Crystal & Space group & System & Functional & Remark & Result & observed \\
\hline
GeSe2 & Pa-3 & - & rev-vdW-DF2 & - & shear sound speed (polycrystalline) 1.287 km s⁻¹; elastic-constant Debye temperature T_D 148.1 K & - \\
Sr2AgAuO4 & C2/m & - & MS-PBEl & - & electron effective mass m* 1.24 m_e & - \\
TaNbIr6 & P-6m2 & biaxial ε_∥ = +1.5%, (0001) plane & PBEsol & - & D(E) averaged from about 0.2 eV below to about 0.2 eV above E_F 0.370 states/eV per atom; strain energy E_s 14.43 meV atom⁻¹; average in-plane stress (tensile positive) 10.18 GPa & - \\
O & P42/mnm & at 8 GPa & HSE06+D3 & - & relative change in volume ΔV/V_0 -37.13 % & - \\
MgCd2Hg2Se5 & C2/m & - & PET-OMAD-S (machine-learned potential) & - & VRH shear modulus G 26.32 GPa; Young's modulus (Voigt–Reuss–Hill average) 69.44 GPa; polycrystalline Poisson's ratio ν (Hill average) 0.319; polycrystalline longitudinal elastic wave velocity v_l 3.563 km s⁻¹; shear sound speed (polycrystalline) 1.835 km s⁻¹; elastic-constant Debye temperature T_D 217.7 K & - \\
ZnY2Pd3 & P4/mmm & cell parameters taken from MgY2Pd3 & PBEsol & doubtful: the k-mesh, or the interpolation on it, may be too coarse & D(E) averaged from about 0.2 eV below to about 0.2 eV above E_F 0.546 states/eV per atom & - \\
Cd5Se4Te & R3m & - & PBEsol0 & - & calculated bandgap 1.4 eV & CdSe0.8Te0.2 (alloy, P63mc): band gap 1.56 eV (film, optical absorption) \\
Mg3N2 & P63/mmc & - & r²SCAN & - & VRH shear modulus G 80.90 GPa; Young's modulus (Voigt–Reuss–Hill average) 198.0 GPa; elastic stiffness constant C11 227.7 GPa; elastic stiffness constant C12 96.85 GPa; elastic stiffness constant C13 50.76 GPa & - \\
Co2Ni3Pt3Al4 & Pm & at 10 GPa & v2-sregTM & - & D(E) averaged from about 0.4 eV below to about 0.4 eV above E_F 0.665 states/eV per atom; spin polarisation of the electronic states near the Fermi level -26.49 %; maximum local spin moment 1.441 Bohr magnetons & - \\
Au3In & Pmmn & +0.75% biaxial strain in the (001) plane & r²SCAN & - & maximum first-shell bond length around indium 3.035 Å; strain perpendicular to the (001) plane -1.034 % & - \\
As2STe2 & R-3m & - & optB88-vdW & - & electron effective mass m* 0.09 m_e & - \\
BaTa4C6 & P4/mmm & - & SevenNet-0 (machine-learned potential) & - & bulk modulus K 180 GPa & - \\
A15 V3Pt & Pm-3n & under uniaxial strain of -2% in the [111] direction & MEAM (force field) & - & strain energy E_s 2.135 meV atom⁻¹; longitudinal stress in uniaxial tension (+) or compression (−) -2.467 GPa & - \\
TaV2Ni6Hg3 & Cmmm & - & BEEF-vdW & - & volume per atom 15 A^3/atom & - \\
Sr3Ga & P4/mmm & - & LDA & - & bulk modulus K 24 GPa & - \\
C10H6Se2 & P-1 & at 1.5 GPa & HSE06+D3 & - & maximum first-shell bond length around selenium 1.876 Å; relative change in volume ΔV/V_0 -10.28 % & - \\
Fe3Co2 & P-3m1 & - & r²SCAN & - & D(E) averaged from about 0.2 eV below to about 0.2 eV above E_F 0.296 states/eV per atom; spin polarisation of the electronic states near the Fermi level -34.09 %; maximum local spin moment 2.997 Bohr magnetons & - \\
NaLi3O4 & P-1 & P-1 chemical order, 56% hetero-pairs & PBEsol & - & harmonic mean of the directional hole effective masses 2.154 m_e & - \\
Rb2LiI3Br6 & C2/m & - & mBEEF & doubtful & harmonic mean of the directional hole effective masses 2.628 m_e & - \\
CaSbTe2F & P4/nmm & on the lattice of CaSbSe2F & HSEsol & - & calculated bandgap 0.0 eV & - \\
SnSi6C7 & Imm2 & - & HSE06 & - & volume per atom 11 A^3/atom & - \\
Co5Ni & Cmmm & under uniaxial strain of -0.8% in the [100] direction & r²SCAN+rVV10 & - & net magnetic moment μ 1.7 μ_B/atom & - \\
HfZrGa2 & P21/c & - & r²SCAN & - & total-energy difference E − E(ordered I-4m2) 0.093 meV atom⁻¹ & - \\
Ni5Pd & P4/mmm & no spin & MS-B86bl & doubtful: it includes the strain energy of another functional's geometry & total energy minus that of the run with ferromagnetic starting moments 96.44 meV per Ni atom & - \\
PbS & P63mc & -1% biaxial strain in the (0001) plane & r²SCAN-L & - & electron effective mass m* 0.21 m_e & unstrained PbS (halite, Fm-3m): electron mass 0.16 m_e (density-of-states) \\
Y3Pt4As4 & Immm & cell parameters taken from Y3Ni4As4 & HSE06 & - & calculated bandgap 0.0 eV & - \\
Ga4Al2AsSb5 & C2 & (001) biaxial strain, ε_∥ = +1%, ε_⊥ = 0 & rSCAN & - & calculated lowest direct bandgap 0.649 eV & - \\
Cs3AuGe4 & Pmmn & -0.5% uniaxial strain along [010] & r²SCAN & - & maximum first-shell bond length around germanium 2.737 Å; avg. transverse strain ε_T 0.100 % & - \\
HfZrCu2Ga2 & P-6m2 & P-6m2 order with 25% unlike pairs & PBEsol & - & D(E) averaged from about 0.4 eV below to about 0.4 eV above E_F 0.525 states/eV per atom & - \\
IrNi5 & Cmmm & on the lattice of CoNi5 & PBEsol & - & D(E) averaged from about 0.2 eV below to about 0.2 eV above E_F 1.789 states/eV per atom; spin polarisation of the electronic states near the Fermi level -13.74 %; maximum local spin moment 0.299 Bohr magnetons & - \\
Mg4ZnSeTe4 & Cm & biaxial ε_∥ = +0.75%, (001) plane & LDA & - & electron effective mass m* 0.15 m_e & - \\
C4H2N2S4 & P21/c & at 4.5 GPa & SG4 & - & calculated bandgap 0.0 eV & - \\